When CuZn (R-3m) is calculated with PW91, the calculated band gap is 0.0 eV. When CuZn (Pm-3m) is measured, the band gap is 0 eV (metallic, no gap). We ran PBE+D3(BJ) on ordered W₀.₅Mo₀.₅S₀.₂₅Se₁.₇₅ (Pm) (+3% biaxial strain parallel to (001)) and found that its hole mass (harmonic mean over directions) is 0.720 m_e, its energy relative to the unstrained cell is 23.44 meV/atom and its mean in-plane stress, positive in tension is 6.315 GPa. We ran PET-OMAD-S (machine-learned potential) on ordered Si₀.₅Sn₀.₅ (P2/c) and found that its formation energy is 0.2 eV per atom. We ran HSE06@PBE on GaAlO₃ (R3̄) (-0.75% biaxial strain parallel to (0001)) and found that its calculated smallest direct gap is 5.736 eV. Experimentally, GaAlO3 (alloy, R-3c) has a band gap of 6.45 eV (film, XPS energy-loss onset). We ran PBEsol on a sheet of TiSe2 and found that its lowest optical phonon at the zone centre (negative if imaginary) is 136.4 cm⁻¹. When Ba4Zr3SnO12 (P4/mmm) is calculated with rigid-ion Morse (force field), the elastic constant C44 is 85.97 GPa, the Poisson's ratio (Hill average) is 0.255, the longitudinal speed of sound in a polycrystal is 6.929 km/s, the transverse speed of sound in a polycrystal is 3.974 km/s and the elastic Debye temperature is 537.6 K. We ran r2SCAN on HfMoN₂ (P3̄m1) (remark: doubtful) and found that its density of states within about 0.2 eV of the Fermi level is 0.247 states/eV per atom. When zinc-blende Sn₀.₅Ge₀.₅ is calculated with WC (remark: doubtful), the density of states within about 0.2 eV of the Fermi level is 0.052 states/eV per atom. When SrV₂Rh₂ (Fddd) is calculated with PBE, the formation energy is 0.0 eV per atom. When FeAl2O4 (Fd-3m) is calculated with rSCAN, the largest spin moment on one atom is 3.577 μB. We ran revPBE on NbPtAl₂ (I4̄m2) and found that its density of states within about 0.2 eV of the Fermi level is 0.794 states/eV per atom and its mean Fermi velocity is 3.267 10⁵ m/s. We ran PBE on hexagonal ZnTe (P6₃mc) and found that its volume is 29 Å³ per atom. Experiment gives it a volume of 27.59 Å³/atom (diffraction). We ran PET-OMat-S (machine-learned potential) on ordered Hg₀.₅Zn₀.₅S₀.₅Te₀.₅ (R3m) and found that its bulk modulus is 45 GPa. When LiAgCl₂ (P3m1) is calculated with PBE, the volume is 24 Å³ per atom. We ran PBE on α-ZrSi (Pnma) and found that its density of states within about 0.4 eV of the Fermi level is 0.324 states/eV per atom. When ordered W₀.₇₅Mo₀.₂₅Te₂ (Pmm2) (+1.5% biaxial strain parallel to (010)) is calculated with rev-vdW-DF2 (remark: doubtful), the mean electron effective mass is 1.11 electron masses. When ordered LiCl₀.₅I₀.₅ (R3̄m) is calculated with PBEsol, the formation energy is -1.6 eV per atom. When InBAsSb (Pmm2) (-1% biaxial strain parallel to (001)) is calculated with PBEsol, the volume is 22 Å³ per atom. We ran PBEsol on GeTi₃O₈ (R3m) (+3.6% biaxial strain parallel to (0001)) (remark: doubtful) and found that its hole mass (harmonic mean over directions) is 1.681 m_e. We ran PBEsol on ScIn2GaO6 (R3) (+3% biaxial strain in the (10-10) plane) and found that its mean in-plane stress, positive in tension is 7.397 GPa. When SbVCl4I4 (Pmmm) is calculated with PBE+D3(BJ), the net magnetic moment is 0.1 μB per atom. We ran PBEsol on HfTa (Cmmm) (shear strain of +3% between the [001] and [010] directions) and found that its calculated band gap is 0.0 eV. We ran PBEsol on SiGe2N4 (P21/m) (+6.75% shear strain between [001] and [010]) and found that its hole mass (harmonic mean over directions) is 1.236 m_e, its energy relative to the unstrained cell is 11.98 meV/atom and its shear stress is 4.766 GPa. When Rb2AuSbI6 (P4/mmm) is calculated with WC, the volume is 41 Å³ per atom.